Crystal; Symmetry; Case; Functional; Remark; Cell volume per atom [A^3/atom]; experiment
KGaOSe; Pmm2; -; SevenNet-0 (machine-learned potential); -; 23.3; -
Hf₂CN; C2/m, monoclinic; at a pressure of 1.5 GPa; PET-OMat-S (machine-learned potential); -; 12.0; -
rock-salt SnTe; -; -; MS-B86bl; -; 31.9; volume = 31.45 Å³/atom (diffraction)
MgCd4S4Te; R3m; -; MACE-MPA-0 (machine-learned potential); -; 27.6; -
Sc₂TaN₃O; Immm, orthorhombic; -; GGA-PBEsol; -; 12.5; -
Ti2Sn3S5Se5; Cm; +1.5% biaxial strain in the (001) plane; r²SCAN+D3(BJ); -; 23.7; -
Co2Ni3Al3; Amm2; -; SevenNet-0 (machine-learned potential); doubtful: it relaxed to a cell whose proportions differ from the given one's by over 8%; 11.7; -
W₂NbAl₅; I4/mmm, tetragonal; -; optB88-vdW; -; 16.0; -
CsLiZrF₆; P312, trigonal; under biaxial strain of -1.5% in the (0001) plane; PET-MAD-S 1.6 (machine-learned potential); -; 18.2; -
face-centered cubic Rh; -; uniaxial [111] strain of +1.2%; GFN1-xTB (tight binding); -; 14.3; unstrained Rh (Fm-3m): volume = 13.75 Å³/atom (diffraction)
Ti₂GeSiO₈; I4̄, tetragonal; -; SevenNet-0 (machine-learned potential); -; 9.4; -
HfPd₂In; P4/mmm, tetragonal; under biaxial strain of +0.8% in the (001) plane; r²SCAN+SOC; -; 18.2; -
Ta16Cu2Au2AlGa3; I422; at 4.5 GPa; PET-MAD-S 1.6 (machine-learned potential); -; 16.5; -
MgBe₃Te₄; P4̄3m, cubic; -; r²SCAN; -; 25.4; -
Ho₂CN₂O₂; P3̄m1, trigonal; at a pressure of 20 GPa; SevenNet-0 (machine-learned potential); -; 12.3; -
SnAu; R3̄m, rhombohedral; -; PET-OMat-S (machine-learned potential); -; 23.7; SnAu (P63/mmc): volume = 22.35 Å³/atom (diffraction)
Ca₆Cr₂O; Fm3̄m, cubic; -; r²SCAN; not the ground state; 28.3; -
In₄NAs₃; P3m1, trigonal; -; GGA-PBEsol; -; 24.8; -
C4N5Se3; P-1; -; rVV10; -; 14.6; -
MgSnBi₂; P4/mmm, tetragonal; -; r²SCAN; -; 28.2; -
Ni2CuAl; P2/m; -; MACE-MPA-0 (machine-learned potential); -; 11.7; -
IrMn₂Al₃; P4/mmm, tetragonal; -; SevenNet-0 (machine-learned potential); -; 13.1; -
WZnAl₂; I4̄m2, tetragonal; -; r²SCAN; -; 14.5; -
TiRuPt₂Si₅; P3m1, trigonal; uniaxial [0001] strain of -0.75%; GGA-PBEsol; -; 15.8; -
SnGe4Si7; P3m1; -; GGA-PBEsol; -; 22.0; -
Nb3WTi2C6; C2/m; -; GGA-PBEsol; -; 10.5; -
Sb3AsP12; R3m; -; rev-vdW-DF2; -; 21.6; -
Pd₆AlSn; Amm2, orthorhombic; -; PET-OMat-S (machine-learned potential); -; 15.7; -
In₂AlGa₅P₆Bi₂; Pm, monoclinic; -; PET-MAD-S 1.6 (machine-learned potential); -; 24.3; -
TiPt7; I4/mmm; -; EAM (force field); -; 15.3; -
V₂TiSi₂C₅; P3m1, trigonal; under biaxial strain of +0.5% in the (0001) plane; mBEEF; -; 11.4; -
V₄Co₅Sb₅; I4̄, tetragonal; under biaxial strain of -1% in the (100) plane; r²SCAN; -; 16.5; -